Calculated properties

Compound, Space group, System, Theory, Remark, Result, experiment
Se, No. 12, -, DFT (PBE), -, V/N 23.1 Å³/atom, "Se (P21/c): volume = 29.81 Å³/atom (299 K, diffraction)"
Pb3ZrNb2O9, No. 65, -, r2SCAN meta-GGA, -, formation enthalpy -2.33 eV per atom, -
NiAs-type TiS, -, +1.5% biaxial strain in the (0001) plane, PET-OMAD-S (machine-learned potential), without LO-TO splitting, maximum zone-center phonon frequency (no LO-TO splitting) 346 cm^-1, -
PdSe, No. 131, -, DFT (PBEsol), -, Debye temperature Θ_D from the average sound velocity 157.0 K, -
Hf10MnSn7, No. 162, -, DFT (PBE), -, V/N 21.2 Å³/atom, -
PbSnO3, No. 221, on the lattice of PbTiO3, RPBE, -, theoretical smallest direct gap 3.053 eV, "unstrained PbSnO3 (Fd-3m): band gap = 2.8 eV (powder, UV-vis diffuse reflectance)"
LiPd3, No. 221, -, PET-OMat-S (machine-learned potential), -, V/N 14.6 Å³/atom, -
Hf2Zr2C3N, R-3m, -0.8% biaxial strain in the (10-10) plane, DFT (PBE), -, V/N 12.4 Å³/atom, -
FeMg3S8, No. 148, -, PET-OMat-S (machine-learned potential), -, elastic stiffness coefficient c44 49.41 GPa; Poisson's ratio (Voigt–Reuss–Hill average) 0.256; polycrystalline longitudinal elastic wave velocity v_l 6.760 km/s; polycrystalline shear wave velocity 3.869 km/s; Debye temperature Θ_D from the average sound velocity 493.9 K, -
In3PSb2, No. 156, -, PET-OMat-S (machine-learned potential), -, elastic stiffness coefficient c44 17.30 GPa; Poisson's ratio (Voigt–Reuss–Hill average) 0.288; empirical Vickers hardness estimate 3.083 GPa; polycrystalline longitudinal elastic wave velocity v_l 3.638 km/s; polycrystalline shear wave velocity 1.986 km/s; Debye temperature Θ_D from the average sound velocity 205.4 K, -
ReMn2Si, No. 225, -, DFT-LDA, doubtful, N(E) within ~0.2 eV of E_F 0.675 states/eV per atom, -
SbBN2, No. 156, -, rev-vdW-DF2, -, V/N 13.0 Å³/atom, -
B6P, No. 166, -, HSE06@PBE, -, theoretical E_g 3.22 eV, "band gap = 3.3 eV (300 K, indirect)"
K6ZnSe4, P63mc, -0.75% biaxial strain in the (0001) plane, DFT (PBE), -, theoretical smallest direct gap 1.737 eV, -
bcc Nb, -, -, vdW-DF-cx, -, N(E) within ~0.2 eV of E_F 1.503 states/eV per atom; avg. Fermi velocity v_F 5.666 10⁵ m/s, -
HgZn2Sn3P6, No. 115, +2% biaxial strain in the (110) plane, PW91, -, strain energy per atom 5.163 meV per atom; mean in-plane stress σ_∥ (positive = tensile) 1.685 GPa, -
Sn2PbSi, No. 25, -, optB88-vdW, -, N(E) within ~0.2 eV of E_F 0.117 states/eV per atom, -
Al2O2Se, I4/mmm, -, MACE-MPA-0 (machine-learned potential), -, elastic stiffness coefficient c11 210.7 GPa; elastic stiffness coefficient c12 106.0 GPa; elastic stiffness coefficient c13 25.73 GPa; elastic stiffness coefficient c33 187.3 GPa; elastic stiffness coefficient c44 -24.79 GPa, -
InGaAl2O6, No. 146, at 5 GPa, WC, -, CBM effective mass 0.30 m_e, -
TlAlTe2, No. 140, -, PET-OMAD-S (machine-learned potential), -, lowest ω_opt(Γ) (< 0 if imaginary) 23.83 cm^-1, -
ZrSn2S6, -, "ultrathin sheet, on the lattice of TiSn2S6", LAK, -, conduction band minimum below the vacuum level 5.47 eV, -
PtNi2GeSi2, No. 25, at 16 GPa, r2SCAN meta-GGA, -, N(E) within ~0.4 eV of E_F 0.234 states/eV per atom, -
MgZnS2, No. 115, -, DFT-LDA, -, static k value 7.7, -
SnAl2, No. 164, on the lattice of GaAl2, DFT (PBEsol), without LO-TO splitting, maximum zone-center phonon frequency (no LO-TO splitting) 373 cm^-1, -